Calculated properties

[HSE] NaHS [R3m, #160], P(S) defect, substitution level 1/12: calculated width of the largest electronic gap close to EF = 2.812 eV, calculated energy gap between occupied and unoccupied states = 0.000 eV, total magnetization of the cell = 1 μ_B, highest spin moment of any atom = 0.370 μ_B
[BLYP] SnSi5C6 [P-4m2, #115]: calculated width of the largest electronic gap close to EF = 1.415 eV, calculated energy gap between occupied and unoccupied states = 1.415 eV
[PBEsol0] Ga7As5Sb2 [P1, #1], O(i)[0] defect, 28 atoms per supercell: calculated width of the largest electronic gap close to EF = 1.467 eV, calculated energy gap between occupied and unoccupied states = 1.467 eV
[HSE] M-type GdTaO4 [C2/c], Re substituting for Ta, 1 in 4 (remark: doubtful): calculated width of the largest electronic gap close to EF = 2.335 eV
[DD-RSH-CAM] NaLiBa2H6 [P4/mmm, #123], Na(Li)[0] defect, 40 atoms per supercell: calculated width of the largest electronic gap close to EF = 3.832 eV, calculated energy gap between occupied and unoccupied states = 3.832 eV
[revTPSS] InBiTe2 [R3m, #160], Tl(In) defect, substitution level 1/7: calculated width of the largest electronic gap close to EF = 0.537 eV, calculated energy gap between occupied and unoccupied states = 0.537 eV
[HSE] scheelite-type BaWO4 [I41/a, #88], Hf(W) defect, substitution level 1/8: calculated width of the largest electronic gap close to EF = 4.341 eV, calculated energy gap between occupied and unoccupied states = 0.000 eV, total magnetization of the cell = 2 μ_B, highest spin moment of any atom = 0.461 μ_B
[HSE] pyrite-type GeN2 [Pa-3]: calculated width of the largest electronic gap close to EF = 3.853 eV, calculated energy gap between occupied and unoccupied states = 3.853 eV
[PBE0] Hf3Ti2S2Se8 [P3m1, #156]: calculated width of the largest electronic gap close to EF = 1.291 eV, calculated energy gap between occupied and unoccupied states = 1.291 eV
[DD-PBE0] chalcopyrite CdSiAs2 [I-42d], Nb substituting for Cd, 1 in 10 (remark: doubtful): calculated width of the largest electronic gap close to EF = 0.345 eV; vs experiment: undoped CdSiAs2 (I-42d): band gap 1.6 eV
[HSE06+D3(BJ)] HfSn3S6Se2 [Pm, #6], Vac(S)[0] defect (site 5 of 6), 24 atoms per supercell: calculated width of the largest electronic gap close to EF = 1.062 eV, calculated energy gap between occupied and unoccupied states = 1.062 eV
[HSE] HgZn3S4 [Pm]: calculated width of the largest electronic gap close to EF = 2.190 eV, calculated energy gap between occupied and unoccupied states = 2.190 eV
[HSE] CsCd4P3 [P4/mmm], neutral H interstitial, 32-atom cell: calculated width of the largest electronic gap close to EF = 1.147 eV, calculated energy gap between occupied and unoccupied states = 0.000 eV
[HSE] Cs2ZnSi [Cmcm], Cd substituting for Zn, 1 in 8: calculated width of the largest electronic gap close to EF = 0.975 eV, calculated energy gap between occupied and unoccupied states = 0.975 eV
[LDA] Na2MgH4Se2O10 [P-1, #2], Ca(Na) defect, substitution level 1/4: calculated width of the largest electronic gap close to EF = 1.649 eV, calculated energy gap between occupied and unoccupied states = 0.407 eV
[GGA-PBEsol] CdSiP2 [I-42d], W substituting for Cd, 1 in 8: calculated width of the largest electronic gap close to EF = 0.529 eV, calculated energy gap between occupied and unoccupied states = 0.215 eV; vs experiment: undoped CdSiP2 (I-42d): band gap 2.2 eV
[r²SCAN+rVV10] MnBr2 [P63mc, #186], Vac(Br)[0] defect (site 2 of 2), 24 atoms per supercell: calculated width of the largest electronic gap close to EF = 1.427 eV, calculated energy gap between occupied and unoccupied states = 0.642 eV; vs experiment: MnBr2 (P-3m1): band gap 4.4 eV (film, 1 layer, 1.7 K, scanning tunnelling spectroscopy)
[HSE] K2NaInP2 [C2/c, #15], Vac(K)[0] defect, 24 atoms per supercell: calculated width of the largest electronic gap close to EF = 1.719 eV, calculated energy gap between occupied and unoccupied states = 0.139 eV, total magnetization of the cell = 0.999 μ_B, highest spin moment of any atom = 0.143 μ_B
[LMBJ] MgAl2Se4 [I-4, #82], Al(Mg)[0] defect, 56 atoms per supercell: calculated width of the largest electronic gap close to EF = 3.409 eV, calculated energy gap between occupied and unoccupied states = 0.000 eV
[HSE] In2Ga4PAs5 [Cm, #8]: calculated width of the largest electronic gap close to EF = 1.061 eV, calculated energy gap between occupied and unoccupied states = 1.061 eV
[DSH] Lu3AlO6 [R-3], neutral Al vacancy (site 2 of 2), 40-atom cell: calculated width of the largest electronic gap close to EF = 5.009 eV, total magnetization of the cell = 3 μ_B, highest spin moment of any atom = 0.496 μ_B
[GGA-PBEsol] beta-Y2Si2O7 [C2/m], Pt substituting for Si, 1 in 6 (remark: doubtful): calculated width of the largest electronic gap close to EF = 1.253 eV
[r²SCANh+SOC] zircon LuVO4, Ag(V) defect, 25% Ag doping: calculated width of the largest electronic gap close to EF = 2.612 eV, calculated energy gap between occupied and unoccupied states = 1.174 eV; vs experiment: undoped LuVO4 (I41/amd): band gap 3.76 eV (optical absorption)
[HSE03] MgCd3Zn2O6 [R3, #146], Vac(O)[0] defect (site 1 of 4), 24 atoms per supercell: calculated width of the largest electronic gap close to EF = 1.287 eV, calculated energy gap between occupied and unoccupied states = 1.287 eV